Simulation summary

- CaCu<sub>4</sub>P<sub>2</sub> (R-3m): r²SCAN+rVV10 density 5.81 g/cm³, energy above competing phases 41 meV/atom, cohesive energy 4.17 eV/atom, states at Fermi level 0.19 per eV per atom
- BN (Amm2): r²SCAN+D4 (remark: without LO-TO splitting) top optical phonon 1308 cm-1; vs expt.: BN (hexagonal, AA' stacking, P63/mmc): highest zone-centre phonon 1366 cm⁻¹ (Raman spectroscopy)
- chalcopyrite copper aluminum sulfide (I-42d): PBEsol (remark: without LO-TO splitting) top optical phonon 436 cm-1; vs expt.: highest zone-centre phonon 446 cm⁻¹ (single crystal, 300 K, Raman scattering)
- hexagonal barium titanium sulfide (P6<sub>3</sub>/mmc): r2SCAN net moment 0.00 μB/atom
- CaMg<sub>2</sub>PdAg<sub>2</sub> (P-3m1): r2SCAN phonon-limited resistivity at 300 K 14.0 μΩ cm
- Zr2NSe (P63/mmc): PBEsol phonon-limited resistivity at 300 K along the best direction 18.55 μΩ cm, ratio of the highest to the lowest resistivity by direction 1.63, phonon-limited resistivity at 77 K by Ziman's formula 2.33 μΩ cm, rise of the phonon-limited resistivity with temperature at 300 K 0.40 % per K, Drude lifetime of the electrons at 300 K 9.4 fs, plasma energy in PBEsol 4.95 eV
- CsRb<sub>2</sub>PtGe<sub>4</sub> (Pmmn): r²SCAN+rVV10 volume 32.3 Å³/atom
- LaRu2Si2 (I4/mmm): r2SCAN net moment 0.00 μB/atom
- Sr<sub>2</sub>PtH<sub>4</sub> (I4/mmm): r2SCAN phonon-limited resistivity at 300 K 36.6 μΩ cm
- Zr<sub>2</sub>HCl<sub>6</sub> (Amm2): optB86b-vdW density 3.02 g/cm³, energy above competing phases 79 meV/atom, states at Fermi level 0.12 per eV per atom
- Th<sub>2</sub>SnON (I-4m2): LDA density 9.83 g/cm³, states at Fermi level 0.20 per eV per atom
- CrSBr (F-43m): HSE06 computed least direct gap 2.44 eV; vs expt.: CrSBr (Pmmn): optical gap 1.37 eV (20 K, exciton resonance from polarised reflectance)